First-principles data

Compound, Symmetry, Case, Theory, Remark, Volume [Å³/atom], observed
TiAlAs, Fdd2, +2.4% biaxial strain in the (001) plane, PET-MAD-S 1.6 (machine-learned potential), -, 16.5, -
hexagonal YGaO3, P63cm, -, r2SCAN, -, 12.3, -
FeCo2, P-3m1, -, MEAM (force field), -, 11.4, -
CdCl2, Pnnm, -, PET-OMAD-S (machine-learned potential), -, 24.4, CdCl2 (R-3m): volume 24.94 Å³/atom (diffraction)
TiAg3Al8, C222, -, PBEsol, -, 17.5, -
WNb2CrN4, P-3m1, -, PBE, not the ground state, 10.2, -
SnO, Cmc21, -, PET-OMat-S+D3(BJ) (machine-learned potential), -, 17.2, volume 19.88 Å³/atom (diffraction)
LaCuOS, P4/nmm, -, PET-MAD-S 1.6 (machine-learned potential), -, 16.7, volume 17.00 Å³/atom (diffraction)
La3RuAl2O9, P4/mmm, -, PBE, -, 11.6, -
Sb, Pm-3m, -, PET-OMAD-S (machine-learned potential), -, 28.7, volume 31.55 Å³/atom (diffraction)
cubic Laves phase CaAl2, -, -, WC, -, 20.9, volume 21.49 Å³/atom (diffraction)
W2CSi, R-3m, at 1.5 GPa, r2SCAN, -, 12.5, -
ordered Cd0.5Hg0.5S, Cm, -1% uniaxial strain along [100], PBEsol, -, 25.1, -
rock-salt YN, Fm-3m, -, MACE-MPA-0 (machine-learned potential), -, 14.8, volume 14.65 Å³/atom (diffraction)
Hf6ZrN7, C2/m, +1.6% biaxial strain in the (001) plane, r2SCAN, -, 11.8, -
ordered BaZr0.5Ti0.5O3, P4/mmm, -, rigid-ion Morse (force field), -, 13.9, -
NbMnFe4, P63mc, -, PBEsol, -, 11.9, -
ordered Mg0.5Zn0.5Se, R-3m, -1% uniaxial strain along [0001], PBEsol, -, 19.6, -
LaPd2As2, P4/mmm, -, r2SCAN, -, 19.9, -
Ba2NbSnO6, P4/mmm, -, PBEsol, -, 14.5, -
Al3Nb3N8, P-6, at 15 GPa, PET-OMAD-S (machine-learned potential), -, 12.6, -
LiI, P63mc, -, PET-OMat-S (machine-learned potential), -, 33.4, LiI (Fm-3m): volume 27.00 Å³/atom (diffraction)
ordered MoS0.5Se1.5, Imm2, +2% biaxial strain in the (010) plane, GFN1-xTB (tight binding), doubtful: it relaxed to a cell whose proportions differ from the given one's by over 8%, 20.3, -
MoReS6, P4/m, -, SevenNet-l3i5 (machine-learned potential), -, 21.1, -
SiO2, Fddd, +0.5% biaxial strain in the (001) plane, non-SCC DFTB (tight binding), -, 13.1, unstrained SiO2 (P3221): volume 12.57 Å³/atom (diffraction)
ordered InP0.6As0.4, I-4m2, -, r2SCAN, -, 26.8, -
AuAg7InPb, Pm, -, PBEsol, -, 18.6, -
YRe2SiC, Cmcm, -1% biaxial strain in the (001) plane, PET-OMat-S (machine-learned potential), -, 15.5, -
AgNiPBr, R3m, at 4.5 GPa, PW91, -, 18.0, -
ordered Cd0.4Zn0.6Se0.8Te0.2, Imm2, +1.5% biaxial strain in the (001) plane, revPBE, -, 29.1, -
Zn3PAs, Cmme, at 4 GPa, r2SCAN, -, 18.1, -
NbMoN2, P-3m1, -4.5% uniaxial strain along [0001], r2SCAN, -, 10.2, -